DFT (LDA) gives rhombohedral MgCdSe$_2$ (space group R3m) a density of 4.684 g/cm³, a mean distance to the nearest neighbour of 2.556 Å, a lattice constant a of 4.204 Å, a lattice constant c of 20.47 Å and a mean distance from the Cd site to its 4 nearest neighbours of 2.593 Å.
PBE+D3(BJ) predicts that rhombohedral BiSbSe$_3$ (space group R3m) (-0.5% isotropic strain within the (0001) plane) has a lattice constant a of 4.065 Å, a lattice constant c of 28.39 Å, a density of 6.961 g/cm³, a mean distance to the nearest neighbour of 2.860 Å, a shortest distance from Bi to its first shell of neighbours of 2.853 Å and a longest distance from Bi to its first shell of neighbours of 3.054 Å.
DFT (LDA) predicts that trigonal WNbS$_3$Te (space group P3m1) has a density of states within about 0.2 eV of the Fermi level of 0.459 states/eV per atom.
r2SCAN+D4 predicts that trigonal Te (space group P3121) (+1% uniaxial strain along [1-100]) has a volume of 35.1 Å³ per atom. As measured, unstrained Te (P3121) has a volume of 33.99 Å³/atom (diffraction).
DFT-PBE gives monoclinic TiPt$_2$CoSi$_4$ (space group Pm) a lattice constant a of 5.457 Å, a lattice constant b of 3.491 Å, a lattice constant c of 6.155 Å, a density of 8.629 g/cm³, a mean distance to the nearest neighbour of 2.404 Å and a β of the conventional cell of 90.15 °.
DFT-PBE predicts that IrCu (space group P-6m2) has a bulk modulus of 235 GPa.
DFT-PBEsol predicts that a sheet of Hg3Pb2SiCl18 has an ionization energy of 7.43 eV.
DFT-PBE predicts that O3-lithium cobalt oxide (remark: without LO-TO splitting) has a highest zone-center phonon of 569 cm⁻¹. As measured, it has a highest zone-centre phonon of 595 cm⁻¹ (rhombohedral layered, Raman spectroscopy).
DFT-PBEsol predicts that rutile germanium dioxide (+1% biaxial strain parallel to (001), zero out-of-plane strain) has a static dielectric constant of 15.0. Experiment gives unstrained GeO2 (P42/mnm) a static permittivity of 14.5 (single crystal, in the basal plane, infrared reflectance).
DFT-PBEsol predicts that Cs2HgCl4 (space group P21) (-1.6% biaxial strain in the (010) plane) has a volume of 35.1 Å³ per atom. Measurements on unstrained Cs2HgCl4 (Pnma) find a volume of 35.76 Å³/atom (295 K, diffraction).
PET-OMat-S (machine-learned potential) gives Ga5AlP4As2 (space group P3m1) (+1.6% uniaxial strain along [11-20]) a volume of 22.4 Å³ per atom.
rev-vdW-DF2 gives orthorhombic WMo$_3$S$_6$Te$_2$ (space group Imm2) (-1.5% isotropic strain within the (010) plane) a calculated band gap of 0.24 eV.